DFT results

crystal	space group	system	method	remark	result	expt.
Y$_2$Si$_3$P$_4$O$_3$	P$\bar{4}$2$_1$m	-	GGA-PBE	-	theoretical VBM–CBM gap 1.27 eV	-
SnSiC$_2$	P3m1	+3% axial strain in the [1$\bar{1}$00] direction	HSE06@PBE	-	theoretical VBM–CBM gap 1.64 eV	-
rutile manganous fluoride	-	-	GGA-PBEsol	-	shear modulus (VRH average) 27.40 GPa; E$_{Hill}$ 74.93 GPa; maximum local spin moment 4.101 μ_B; Voigt-Reuss-Hill Poisson ratio ν$_{VRH}$ 0.367; longitudinal sound speed in the polycrystalline material 5.716 km/s	shear modulus 30 GPa (single crystal, Voigt-Reuss-Hill average of measured single-crystal constants), ordered moment 5 μB (rutile, for Mn), Poisson's ratio 0.341 (rutile, 300 K, Hill average of single-crystal constants, pulse ultrasonic), longitudinal speed of sound 5.779 km/s (rutile, 300 K, Hill average of single-crystal constants, pulse ultrasonic)
Sn$_3$PbS$_2$Se$_2$	-	atomically thin sheet, +1.5% equibiaxial in-plane strain	r²SCAN	-	theoretical VBM–CBM gap 1.49 eV	-
purple plague (gold dialuminide)	-	uniaxially strained by +1% along [111], zero transverse strain	LAK	-	density of states N(E) averaged over approximately E$_F$ ± 0.2 eV 0.295 states/eV per atom; Fermi velocity averaged over the Fermi surface 11.27 10⁵ m/s; ΔE vs. the undeformed cell 1.060 meV/atom; uniaxial stress (tension positive) 1.864 GPa	-
SnSrHf$_2$O$_6$	Amm2	-	SevenNet-l3i5 (machine-learned potential)	without LO-TO splitting	highest optical phonon frequency at Γ 715 cm⁻¹	-
Sr$_2$ZrRuO$_6$	I4/m	-0.8% equibiaxial strain in (100)	MACE-MPA-0 (machine-learned potential)	-	atomic volume 13.4 Å³ per atom	-
KLaHfPbO$_6$	F$\bar{4}$3m	-	GGA-PBEsol	-	formation enthalpy -2.42 eV/atom	-
K$_2$Ti$_6$V$_2$O$_{17}$	C2/m	-	PBE+U	-	formation enthalpy -3.15 eV/atom	-
CoPd	P$\bar{6}$m2	-2.4% axial strain in the [11$\bar{2}$0] direction	GGA-PBEsol	-	density of states N(E) averaged over approximately E$_F$ ± 0.2 eV 1.019 states/eV per atom; Fermi velocity averaged over the Fermi surface 3.345 10⁵ m/s; spin polarisation of the electronic states near the Fermi level -72.91 %; maximum local spin moment 1.900 μ_B; ΔE vs. the undeformed cell 6.330 meV/atom; uniaxial stress (tension positive) -6.723 GPa	unstrained CoPd (alloy, Fm-3m): ordered moment 2 μB (for Co, neutron diffuse scattering)
LuSi$_2$NbO$_8$	I$\bar{4}$m2	+2.4% equibiaxial strain in (100)	GGA-PBE	-	ΔE vs. the undeformed cell 18.25 meV/atom; avg. in-plane stress (+ = tension) 10.38 GPa	-
GeScSbS$_4$	R3m	-	rVV10	-	atomic volume 23.0 Å³ per atom	-
SiGe	C2/m	-0.75% equibiaxial strain in (100)	GFN1-xTB (tight binding)	doubtful	CBM effective mass 0.35 m0	-
phenacite-type trigermanium tetranitride	-	(0001) plane strained biaxially by +2.4%, remaining dimensions unchanged	r²SCAN	-	CBM effective mass 0.21 m0	-
Cd$_3$Cu$_5$O$_8$	Imm2	keeping the Cd$_3$Sn$_5$O$_8$ lattice	DFT-LDA	-	theoretical VBM–CBM gap 0.00 eV	-
FeNiSSe	Pmm2	-	rev-vdW-DF2	-	maximum first-shell bond length around iron 2.603 Å	-